DFT results

compound; symmetry; case; theory; volume [Å³/atom]; measured
Cu6PdRh; P4/mmm; -; DFT-PBEsol; 12.1; -
NiTiGe; P-62m; -; HSEsol; 13.3; -
PbSn4GeSi2; I-4; -; DFT (r2SCAN); 30.0; -
B1 zinc oxide; -; -; r2SCAN+D3(BJ); 9.6; ZnO (P63mc): volume 11.90 Å³/atom (293 K, diffraction)
SrAg6F8; R-3; +3% uniaxial strain along [1-100]; PET-MAD-S 1.6 (machine-learned potential); 15.6; -
LaAg4Si2; I4/mmm; -; hybrid DFT (HSE06); 19.3; -
ordered In0.5Ga0.5Te; I4/mcm; -1% uniaxial strain along [100]; DFT-PBEsol; 28.4; -
Mn3Ir3CrV; P-6m2; +1% uniaxial strain along [11-20]; SevenNet-l3i5 (machine-learned potential); 13.0; -
AlAu2Mg2; C2/m; -; MACE-MPA-0 (machine-learned potential); 19.2; -
La2SbSe; C2/m; -; DFT (r2SCAN); 31.8; -
TaMoRhPt; Pmmm; -; WC; 15.2; -
Al6Mn3V2Nb; Imm2; -; SCAN+rVV10; 13.0; -
ordered Ba0.5Sr1.5AuO2I; Cm; -; DFT (r2SCAN); 25.8; -
GaHg2CuS4; I-42m; -; HSEsol; 21.5; -
InZnScLu; I4/mmm; -3% biaxial strain in the (110) plane; hybrid DFT (HSE06); 21.4; -
silver bismuthate; C2/m; -; DFT-PBEsol; 15.1; AgBiO3 (R-3): volume 14.81 Å³/atom (diffraction)